DFT results

cubic GaPtTiLi (F4̄3m, cubic) / MACE-MPA-0 (machine-learned potential) (remark: without LO-TO splitting) / highest phonon wavenumber at q = 0 (without LO–TO splitting): 402 cm^-1
tetragonal MoV₇ (I4/mmm, tetragonal) / PET-OMat-S (machine-learned potential) / lowest zone-center optical phonon frequency (negative if imaginary): 133.1 cm^-1
Sn2GeSi (Pmm2), at 2 GPa / hybrid DFT (HSE06) / computed band gap: 0.0 eV
tetragonal Ru₂TiP₂ (I4/mmm, tetragonal) / rSCAN / average volume per atom: 14 Å^3/atom
hexagonal Ga₅Ba (P6/mmm, hexagonal) / DFT-PBEsol / bulk modulus B0: 47 GPa
tetragonal Sr₄SbBiO (I4mm, tetragonal) / DFT (r2SCAN) (remark: doubtful: two programs disagree under PBEsol) / total (electronic + ionic) dielectric constant: 18
YMnIr2Al (I-4m2) / DFT-PBEsol (remark: not the ground state) / net magnetization: 0.7 μB/atom
rutile (titania) / DFT-PBEsol / average volume per atom: 10 Å^3/atom; vs lab value: volume 10.39 Å³/atom (diffraction)
tetragonal ZnNbTiHf (P4mm, tetragonal) / DFT-PBEsol / DOS near EF (about ±0.2 eV): 1.125 states/eV per atom / ⟨vF⟩: 3.217 10⁵ m/s / Hill shear modulus: 30.64 GPa / polycrystalline Young's modulus (Hill): 84.92 GPa / elastic constant C11: 150.2 GPa / elastic constant C12: 140.3 GPa
monoclinic Ga₂InY₃La₃Ge₃ (C2, monoclinic), biaxial ε∥ = +1.5%, (001) plane / DFT (r2SCAN) / longest Ge–neighbour distance in the first coordination sphere: 2.810 Å / εzz (z normal to the (001) plane): -0.781 %
monoclinic TlRb₂Gd₃S₆ (C2/m, monoclinic) / LDA+U (remark: doubtful: it includes the strain energy of another functional's geometry) / mixing enthalpy with respect to R3̄m GdTlS₂ and R3̄m GdRbS₂: -3.510 meV atom⁻¹
monoclinic Al₂RbKS₄ (Pm, monoclinic) / G0W0+BSE / refractive index n at 589 nm with electron-hole interaction: 1.858
orthorhombic CuYBaS₃ (Cmcm, orthorhombic), +2.25% [001]/[010] shear strain / DFT-PBEsol / computed band gap: 1.0 eV
monoclinic CdZn₅MgSe₇ (Cm, monoclinic) / DFT (LDA) / average electron effective mass: 0.10 m₀
monoclinic ZnCd₅Se₄Te₂ (Cm, monoclinic) / rev-vdW-DF2 (remark: doubtful: the gap is so narrow that the bands may be inverted) / average electron effective mass: 0.04 m₀
tetragonal Zr₂Hf₂N₃ (I4/mmm, tetragonal) / DFT (r2SCAN) / calculated density: 10.18 g/cm³ / mean NN distance: 2.231 Å / unit-cell parameter a: 4.528 Å / cell parameter along the c axis: 9.254 Å / mean distance d_avg of the 4 nearest atoms from the Zr site: 2.289 Å
monoclinic MoWTaHf (Pm, monoclinic) / DFT (r2SCAN) / mean distance d_avg of the 14 nearest atoms from the Hf site: 3.027 Å
CdVO3 (Cmcm) / PET-OMat-S (machine-learned potential) / lowest zone-center optical phonon frequency (negative if imaginary): 71.95 cm^-1
trigonal tungsten sulfoselenide (P3̄m1, trigonal), 4/4 superlattice / r2SCAN+D3(BJ) / average volume per atom: 19 Å^3/atom
AgZn2GaSe4 (I-42m), +2.4% uniaxial strain along [110], other dimensions held / PET-OMat-S+D3(BJ) (machine-learned potential) / energy relative to the unstrained structure: 4.013 meV atom⁻¹ / σ (uniaxial, tension positive): 2.243 GPa
orthorhombic Pb₂Y (Cmcm, orthorhombic) / DFT-PBEsol / average volume per atom: 27 Å^3/atom; vs lab value: volume 27.77 Å³/atom (diffraction)
Mg2B2C (C2/m) / HSEsol / DOS near EF (about ±0.4 eV): 0.125 states/eV per atom / Hill shear modulus: 23.13 GPa / polycrystalline Young's modulus (Hill): 63.19 GPa / highest phonon frequency at q = 0 for the cell used in the calculation: 1559 cm^-1 / ν_VRH: 0.366 / longitudinal acoustic velocity (polycrystalline average): 7.227 km/s
tetragonal AlGa₃Ir₄ (P4/mmm, tetragonal) / PET-OMat-S (machine-learned potential) / average volume per atom: 14 Å^3/atom
rhombohedral carbon (R3̄m, rhombohedral), +3.6% uniaxial deformation along [0001], cell otherwise fixed / r2SCAN+rVV10 (remark: doubtful: the k-mesh, or the interpolation on it, may be too coarse; without LO-TO splitting) / highest phonon wavenumber at q = 0 (without LO–TO splitting): 1612 cm^-1; vs lab value: unstrained C (diamond, Fd-3m): highest zone-centre phonon 1332 cm⁻¹ (single crystal, T2g, Raman)
tetragonal CdAuNi₂ (P4/mmm, tetragonal) / BEEF-vdW / DOS near EF (about ±0.2 eV): 0.963 states/eV per atom / ⟨vF⟩: 2.820 10⁵ m/s
orthorhombic Pt₃CoSi₈ (Cmmm, orthorhombic) / optB86b-vdW / average volume per atom: 15 Å^3/atom
PtTeS (P3m1) / DFT (LDA) (remark: doubtful: it includes the strain energy of another functional's geometry) / mixing enthalpy with respect to P3̄m1 PtS₂ and P3̄m1 PtTe₂: 53.04 meV atom⁻¹
tetragonal Sc₂As (P4/nmm, tetragonal) / DFT-PBEsol / lowest zone-center optical phonon frequency (negative if imaginary): 120.7 cm^-1
cubic TaTl₃Te₄ (I4̄3m, cubic) / DFT-PBEsol / ν_VRH: 0.376 / longitudinal acoustic velocity (polycrystalline average): 1.931 km/s / transverse wave speed cT in a polycrystalline solid: 0.860 km/s / θD from elastic constants: 88.97 K
tetragonal In₇NP₆ (I4̄m2, tetragonal) / GFN1-xTB (tight binding) / lowest zone-center optical phonon frequency (negative if imaginary): 35.89 cm^-1
orthorhombic BAl₃P₃As (Pmm2, orthorhombic) / DFT (r2SCAN) / average electron effective mass: 0.39 m₀
tetragonal HgBa₂Te₂F₂ (P4̄m2, tetragonal) / hybrid DFT (HSE06) / lowest zone-center optical phonon frequency (negative if imaginary): 38.93 cm^-1